First-principles data

We ran vdW-DF-C09 on rock-salt RbF in Fm-3m (+2% uniaxial strain along [001]) and found that its V/N is 22 Å^3/atom. In experiments on unstrained RbF (Fm-3m), the volume is 22.43 Å³/atom (diffraction). We ran r2SCAN on orthorhombic Cu3AsSe4 in Amm2 and found that its V/N is 22 Å^3/atom.